According to r2SCAN, Mg₃N₂ in P6₃/mmc ((0001) in-plane biaxial strain of +3%) has a volume of 13.0 Å³ per atom.
According to LDA, FeNbF₆ in Fm3̄m ((001) in-plane biaxial strain of -0.5%) has a volume of 15.2 Å³ per atom. Experimentally, unstrained FeNbF6 (R-3) has a volume of 14.92 Å³/atom (diffraction).
According to HSE06, TiRu₃Al₂ in Cmmm has a volume of 13.5 Å³ per atom.
According to r2SCAN, FrRbAg₂Te₂ in P3̄m1 (external pressure of 3 GPa) has a volume of 33.2 Å³ per atom.